According to PBE+D3, BP (boron phosphide) (P6<sub>3</sub>/mmc) has a cell volume per atom of 10.1 Å³ per atom. In the lab, BP (F-43m) shows a volume of 11.68 Å³/atom (diffraction).

According to PBEsol, delafossite CuInO2 (R-3m) (at 6 GPa) has a volumetric strain of -4.255 %.

At the PBEsol level, 4H hexagonal silver (-4.5% biaxial strain in the (0001) plane) shows an e-ph resistivity at 300 K (I ∥ ab) of 1.516 μΩ·cm, a ρ<sub>c</sub> (phonon-limited, 300 K) of 1.857 μΩ·cm, an electron-phonon interaction constant lambda of 0.122 and a 300 K electron mean free path of 52.77 nm. As measured, unstrained Ag (Fm-3m) has a resistivity of 1.59 μΩ cm (bulk), a resistivity of 1.6 μΩ cm (300 K) and an electron–phonon coupling constant of 0.1 (empirical, from tunnelling, Tc and specific heat).

At the PBE level, B2 MgLa (-2% uniaxial strain along [001]) shows a cell volume per atom of 31.0 Å³ per atom. Measurements on unstrained MgLa (Pm-3m) find a volume of 31.29 Å³/atom (diffraction).

According to PBEsol, Hf<sub>3</sub>SnO<sub>8</sub> (Immm) has an electron band mass of 0.50 mₑ.

At the r2SCAN level, CsS<sub>2</sub> (I4/mmm) shows a heat of formation of -0.70 eV/atom.

According to r2SCAN, Ag<sub>2</sub>CuIn (I-4m2) has a cell volume per atom of 16.9 Å³ per atom.

According to AM05, w-boron nitride has a calculated band-gap energy of 5.11 eV. Experimentally, BN (phase not stated) has a band gap of 5.8 eV (298 K).

At the PBEsol level, zinc-blende CdSe (F-43m) shows a volumetric mass density of 5.673 g/cm^3, a ⟨d<sub>NN</sub>⟩ of 2.630 Å, a unit-cell parameter a of 6.074 Å and an average distance from the Cd site to its 4 nearest neighbors of 2.630 Å. When it is measured, the density is 5.74 g/cm³ (zincblende, 300 K) and a = 6.1 Å (zincblende).

According to r2SCAN, HfTaN<sub>2</sub> (P-6m2) has a (ρλ)_ab of 19.82 10⁻¹⁶ Ω m² and a c-axis resistivity–mean free path product of 8.200 10⁻¹⁶ Ω m².

According to B3LYP, AlAs (aluminum arsenide) (+2% biaxial strain in the (111) plane, other dimensions held) has a calculated band-gap energy of 2.85 eV. Experimentally, unstrained AlAs (zincblende, F-43m) has a band gap of 2.15 eV (298 K).

According to HSE06@PBE, MgCdSe<sub>2</sub> (P3m1) (on the lattice of MgZnSe2) has a calculated smallest direct gap of 2.573 eV.